DFT results

When MnB₄ (manganese tetraboride) [#58] (non-spin-polarized) is calculated with DFT (LDA) (remark: doubtful: it includes the strain energy of another functional's geometry), the energy relative to the ferromagnetic start is 3.60 meV per Mn atom.

We ran DFT (LDA) on rock-salt PbSe [Fm-3m] (-2% uniaxial strain along [111]) and found that its volume is 26.9 Å³/atom. In the lab, unstrained PbSe (Fm-3m) shows a volume of 28.45 Å³/atom (120 K, diffraction).

We ran DFT-r2SCAN on In5P3As2 [Cm] (+1.2% uniaxial strain along [010]) and found that its longest distance from As to its first shell of neighbours is 2.641 Å and its mean transverse strain is -0.331 %.

We ran DFT-PBEsol on rock-salt titanium monoboride and found that its density is 4.305 g/cm³, its mean distance to the nearest neighbour is 2.245 Å, its lattice constant a is 4.490 Å and its mean distance from the B site to its 6 nearest neighbours is 2.245 Å. When TiB (orthorhombic, Pnma) is measured, the density is 4.56 g/cm³ (theoretical density).